tetragonal Mg5 Rh1 Zn1 (P4/mmm, tetragonal) by HSE12s => bulk modulus 52 GPa
rhombohedral Mn3 O6 W1 (R3̄, rhombohedral) by rSCAN (remark: not the ground state) => volume 12 Å³ per atom [experiment: volume = 11.96 Å³/atom (diffraction)]